formula & symmetry & system & method & remark & result & observed \\
\hline
Sr2FeAuO6 & R-3 & - & DFT-r2SCAN & not the ground state & largest spin moment on one atom 3.815 μB & - \\
Pb$_2$Fe$_2$OS$_2$F$_2$ & I4/mmm, tetragonal & -3% biaxial strain in the (001) plane & DFT-r2SCAN & - & largest spin moment on one atom 3.358 μB; energy relative to the unstrained cell 17.59 meV/atom; mean in-plane stress, positive in tension -5.907 GPa & - \\
MnNb$_2$O$_6$ (manganese(II) niobate) & C2/m, monoclinic & - & AM05+U & - & largest spin moment on one atom 4.631 μB & - \\
LiLa$_2$RuO$_6$ & P2$_1$/c, monoclinic & - & DFT-r2SCAN & not the ground state; doubtful: differences from other cells or methods may come from unequal k-meshes, smearings or other settings & largest spin moment on one atom 1.744 μB & ordered moment = 2.2 μB (powder, for Ru, neutron diffraction) \\